Simulation summary

We ran r²SCAN on SrHg2InBi in C2/m and found that its ΔE_f is -0.4 eV atom⁻¹.
When H₄PtSr₂ in I4/mmm is calculated with SevenNet-l3i5+D3(BJ) (machine-learned potential), the atomic volume is 14 A^3/atom.
We ran PBEsol on Li10Zn4O9 in P42/nmc (+1.5% biaxial strain in the (001) plane) and found that its CBM effective mass is 0.49 m_e.
We ran PBEsol on HfO₄Sn in P4̄m2 (at 12 GPa) and found that its reciprocal of the direction-averaged inverse hole effective mass is 1.412 m_e.
When Cd₇HgS₆Se₂ in P3m1 is calculated with PBEsol+D3(BJ), the ΔE_f is -0.6 eV atom⁻¹.
When Ir₂PdPt in P4/mmm is calculated with rVV10, the atomic volume is 15 A^3/atom.
When Si5C in P2/m (-0.75% biaxial strain in the (001) plane) is calculated with GFN1-xTB (tight binding), the atomic volume is 18 A^3/atom.
We ran rev-vdW-DF2 on C₂I₄O₂Pt₂ in C2/c (remark: doubtful) and found that its CBM effective mass is 2.40 m_e.
We ran LAK on FeGaSnZr₆ in P6̄ and found that its density of states N(E) averaged over approximately E_F ± 0.2 eV is 1.020 states/eV per atom.
We ran r²SCAN on Rb₂Sb₂Si in Ibam and found that its shear sound speed (polycrystalline) is 1.439 km s⁻¹ and its θ_D from the mean sound velocity is 140.5 K.
In the lab, GeS (Pnma) shows a volume of 20.48 Å³/atom (diffraction). We ran rev-vdW-DF2 on GeS in P4/nmm and found that its atomic volume is 20 A^3/atom.
We ran HSEsol on IrCuAl2 in Cmme and found that its density of states N(E) averaged over approximately E_F ± 0.2 eV is 0.048 states/eV per atom.
When Hg₂MgTe₆Zn₃ in Pmm2 is calculated with HSE06, the calculated minimum direct band gap is 1.313 eV.
When Al₄Co₅Cu in P4/mmm is calculated with r²SCAN, the density of states N(E) averaged over approximately E_F ± 0.2 eV is 0.589 states/eV per atom, the spin polarization near E_F is -54.65 %, the isotropic shear modulus μ (Hill approximation) is 68.95 GPa, the VRH Young's modulus is 179.8 GPa, the elastic stiffness constant C11 is 162.7 GPa and the elastic stiffness constant C12 is 146.8 GPa.
Experimentally, unstrained AlCo2Ta (L2_1, Fm-3m) has a saturation moment per atom of 0.375 μB. When AlCo₂Ta in Fm3̄m (-1% biaxial strain in the (110) plane) is calculated with vdW-DF-cx, the magnetic moment per atom is 0.4 Bohr magnetons per atom.
When Ag₄Ga₄S₆SeTe in P1 is calculated with MS0, the reciprocal of the direction-averaged inverse hole effective mass is 0.449 m_e.
We ran HSE06 on Al₂Ga₃In₂P₇ in R3m and found that its calculated minimum direct band gap is 1.985 eV.
We ran rev-vdW-DF2 on Zr3Hf2S7Se3 in P3m1 (remark: doubtful: the gap is so narrow that the bands may be crossed or inverted) and found that its calculated electronic band gap is 0.1 eV.
We ran TM on CaMn₂P₂ in I4/mmm (+1% biaxial strain in the (001) plane, other dimensions held) and found that its magnetic moment per atom is 0.5 Bohr magnetons per atom.
We ran PBEsol on Ge₃O₈Sn in C2/m and found that its atomic volume is 10 A^3/atom.
When Ir₄PdTa₅ in P4/mmm is calculated with PET-MAD-S 1.6 (machine-learned potential), the elastic stiffness constant C44 is 91.07 GPa, the Poisson's ratio from the Hill-averaged bulk and shear moduli is 0.325, the v_L (polycrystal) is 4.282 km s⁻¹, the shear sound speed (polycrystalline) is 2.180 km s⁻¹ and the θ_D from the mean sound velocity is 288.6 K.
When AlMoO₂ in R3̄m is calculated with PET-OMAD-S (machine-learned potential), the atomic volume is 11 A^3/atom.
When 1T-titanium(IV) selenide in P3̄m1 (-0.75% uniaxial strain along [1-100]) is calculated with r²SCAN+D3(BJ), the average lateral strain is 0.178 %.
We ran vdW-DF-C09 on CoFe₃Mn in I4mm (on the lattice of MnFe3Pt) and found that its magnetic moment per atom is 2.2 Bohr magnetons per atom.
We ran HISS on H₄PtSr in Immm and found that its calculated electronic band gap is 2.8 eV.
We ran PBEsol on LaAg3AuSi2 in Amm2 and found that its atomic volume is 18 A^3/atom.
In the lab, WTe2 (1T', 6-layer polytype) shows a band gap of 0.06 eV (quantum spin Hall monolayer on bilayer graphene/6H-SiC, ARPES). We ran HSE06 on 2H-tungsten telluride (-1.5% uniaxial strain along [11-20]) and found that its calculated electronic band gap is 1.2 eV.
We ran HSE06+D3(BJ) on C₄H₄GaI₃N₂ in P1̄ and found that its calculated electronic band gap is 3.3 eV.
We ran r²SCAN on CuIr₄NiW₂ in P4/nmm (+1.5% biaxial strain in the (001) plane) and found that its density of states N(E) averaged over approximately E_F ± 0.4 eV is 0.611 states/eV per atom, its elastic strain energy is 6.956 meV atom⁻¹ and its mean biaxial stress (tension positive) is 5.480 GPa.
When Cs2CdClI3 in Immm is calculated with PBEsol, the CBM effective mass is 0.44 m_e.
When CrTi₂Zn in P4/mmm is calculated with MACE-MPA-0 (machine-learned potential) (remark: without LO-TO splitting), the highest optical phonon frequency at Γ is 226 cm-1.
We ran PBEsol on As₃Cd₂CsMg₂ in Pmmm and found that its CBM effective mass is 0.09 m_e.